Computed values

NaGaSTe (space group Cc)
functional: HSE06
average volume per atom: 28 Å^3/atom

Na2TlSbSe4 (space group I-42m)
functional: DD-RSH-CAM
computed energy gap: 3.0 eV

CaIrSn (space group P4/nmm), P = 3 GPa
functional: r2SCAN
lattice constant a: 4.378 Å
unit-cell edge length c: 6.970 Å
ρ: 8.727 g/cm³
average nearest-neighbor distance ⟨d_NN⟩: 2.804 Å
minimum first-shell coordination distance d_min of Sn: 2.671 Å
maximum distance from Sn to its first-shell neighbors: 2.671 Å

CsKCd2SPo2 (space group Cm), +3.6% biaxial strain in the (001) plane
functional: r2SCANh
computed energy gap: 1.8 eV

InZrAg (space group P63/mmc), on the lattice of MgZrAg
functional: LAK
density of states N(E) averaged over approximately E_F ± 0.2 eV: 0.698 states/eV per atom

W5Ag (space group Cmmm)
functional: PBEsol
heat of formation: 0.4 eV per atom

GeSi9 (space group R3m)
functional: HSE06
electron band mass: 0.26 mₑ

MgCd4Te3S2 (space group Cm)
functional: r2SCAN+D3(BJ)
hole effective mass (harmonic mean over directions): 0.336 mₑ

Co5PtCu6 (space group P-62m)
functional: r2SCAN
heat of formation: 0.1 eV per atom

LiScPb2O6 (space group R3)
functional: MS0
electron band mass: 0.42 mₑ

TaAgGe2 (space group P4/nmm)
functional: optB88-vdW
average volume per atom: 17 Å^3/atom

Al6As5Sb (space group P-4m2)
functional: TASK
remark: doubtful
electron band mass: 0.30 mₑ

Sc2Se2Te (space group Immm), P = 1 GPa
functional: PBEsol on HSE06 bands + SOC
direction-averaged μ_e at 300 K: 62.34 cm2/V·s
hole mobility μ_h at 300 K (averaged over directions): 227.6 cm2/V·s

Pt3S2Se2Te2 (space group P3m1)
functional: LDA
remark: doubtful: it relaxed to a cell whose proportions differ from the given one's by over 8%
average volume per atom: 20 Å^3/atom

MnRe3Ga4Si4 (space group I4mm), -1.5% strain applied along the [110] axis
functional: r2SCAN
remark: doubtful: the gap is so narrow that the bands may be crossed or inverted
computed direct band gap: 0.451 eV

MoPt2S6 (space group C2/m)
functional: rVV10
average volume per atom: 20 Å^3/atom

BeAg2Br4 (space group I-42m)
functional: GFN1-xTB (tight binding)
electron band mass: 0.58 mₑ

MoIn4 (space group Im-3m)
functional: PBEsol
heat of formation: 0.0 eV per atom

LaPtAs (space group P63/mmc)
functional: PBEsol
average volume per atom: 22 Å^3/atom

SnSc2Se4 (space group R-3m)
functional: rVV10
incompressibility: 39 GPa

InAl5GaP4Sb3 (space group Cm)
functional: HSE06
heat of formation: -0.4 eV per atom

AuAsTe4 (space group C2/m), P = 6 GPa
functional: HSE06
computed energy gap: 0.0 eV

CsCu4P3 (space group R-3m)
functional: SCAN+rVV10
average volume per atom: 18 Å^3/atom

SnHgBe2Te4 (space group P3m1)
functional: LDA
remark: doubtful: it includes the strain energy of another functional's geometry
heat of formation: -0.1 eV per atom

CaMgRh2Ge2 (space group P-3m1)
functional: LDA
heat of formation: -0.7 eV per atom

SrMgZnAl2 (space group I-4m2), in the unit cell of SrMgZnGa2
functional: PBEsol+D3(BJ)
density of states N(E) averaged over approximately E_F ± 0.2 eV: 0.430 states/eV per atom

CaMg2Ag2 (space group I4/mmm), (100) biaxial strain, ε = -1%
functional: PBEsol
average volume per atom: 23 Å^3/atom

Ir2Co5NiGe4 (space group Fmm2)
functional: LDA
net magnetization: 0.4 μB/atom

InGa2Te2 (space group R3m)
functional: r2SCAN
lowest zone-center optical phonon frequency (negative if imaginary): 57.54 cm-1

BeCd3Te4 (space group I-42m)
functional: r2SCAN
average volume per atom: 32 Å^3/atom

Ti3TaIn2 (space group P4/mmm), P = 2.5 GPa
functional: SCAN+rVV10
density of states N(E) averaged over approximately E_F ± 0.2 eV: 0.618 states/eV per atom

antifluorite Mg2Si
functional: B3LYP
average volume per atom: 21 Å^3/atom
experiment: volume 21.22 Å³/atom (diffraction)